| Formula | Symmetry | expt. | Theory | Bulk modulus B0 [GPa] |
|---|---|---|---|---|
| lithium iron phosphate | Pnma | bulk modulus = 99 GPa (olivine, powder, 300 K, equation of state from X-ray diffraction) | r2SCAN+rVV10 | 105 |
| Ir1 O9 V3 | C2/c | - | r2SCAN+U | 47 |
| Y2CH2 | P-3m1 | - | r2SCAN+rVV10 | 101 |
| MnTi16Sn3O40 | P1 | - | r2SCAN | 198 |
| F40 Ge1 Mg7 Sb8 | P1 | - | r2SCAN | 41 |
| Bi1 Li1 Pd2 | Fm-3m | - | r2SCAN | 96 |
| Ca7Rh20B14 | Fmmm | - | r2SCAN | 196 |
| KNa2Sb | Fm-3m | - | r2SCAN | 21 |
| Bi1 Pt1 Zn1 | F-43m | - | r2SCAN | 105 |
| Ru1 Sb1 | Pnma | - | r2SCAN+rVV10 | 165 |
| Bi1 Cd1 Mn1 | P4/nmm | - | r2SCAN | 49 |
| tin disulfide | I-42d | SnS2 (berndtite, P-3m1): bulk modulus = 29 GPa (single crystal, isothermal, linear P-V fit to 5 GPa, static compression) | r2SCAN+rVV10 | 19 |
| silver(II) hexafluoroantimonate | P-1 | - | r2SCAN+rVV10 | 24 |
| KLi3Fe(C2O4)3 | R-3c | - | r2SCAN+U | 38 |
| O6 Ti2 W1 | P42/mnm | - | r2SCAN | 248 |
| Ruddlesden-Popper Sr3Mn2O7 | - | - | r2SCAN | 154 |